Simulation summary

Within MACE-MPA-0 (machine-learned potential), GaAlBN₃ (C222₁) is found to have an elastic Debye temperature of 842.5 K.
HgF2 (Fm-3m) was studied in revPBE+D3, where its elastic Debye temperature equals 236.0 K.
LiSbS2 (R-3m) was studied in PBE+D3, where its elastic Debye temperature equals 338.7 K.
hcp gold was studied in EAM (force field), where its elastic Debye temperature equals 162.0 K. In experiments on Au (phase not stated), the Debye temperature is 165 K (limit as T approaches 0 K).
Within PBEsol, ScNi3 (Pm-3m) (on the lattice of ScPt3) is found to have an elastic Debye temperature of 328.2 K.
Within PBEsol, ScIn₂AlN₄ (P3m1) is found to have an elastic Debye temperature of 453.1 K.
Within MACE-MPA-0 (machine-learned potential), In3GaAl2N6 (Cm) is found to have an elastic Debye temperature of 483.5 K.
Within PET-OMat-S (machine-learned potential), yttrium antimonide (F4̄3m) is found to have an elastic Debye temperature of 74.24 K.
InAlP₂ (P6̄m2) was studied in PBEsol, where its elastic Debye temperature equals 246.5 K.
Pb2CGe (P3m1) was studied in PBEsol, where its elastic Debye temperature equals 167.6 K.
In₂GaSbAs₂ (Imm2) was studied in PBEsol (remark: doubtful), where its elastic Debye temperature equals 241.1 K.
Within LDA, cubic lead titanate (started as Pm-3m) is found to have an elastic Debye temperature of 512.9 K. Measurements on PbTiO3 (P4mm) find a Debye temperature of 337 K (polycrystal, calorimetric, specific heat).
theta-alumina was studied in PBEsol, where its elastic Debye temperature equals 836.2 K. When Al2O3 (phase not stated) is measured, the Debye temperature is 1034 K (300 K, from elastic constants).
Within MACE-MPA-0 (machine-learned potential), Nb2S5 (I4/mmm) is found to have an elastic Debye temperature of 228.3 K.
Within PET-OMAD-S (machine-learned potential), Sn₂GeSi₃N₈ (Pm) is found to have an elastic Debye temperature of 537.3 K.
Within PET-OMat-S (machine-learned potential), InGaAlN₃ (Imm2) is found to have an elastic Debye temperature of 567.3 K.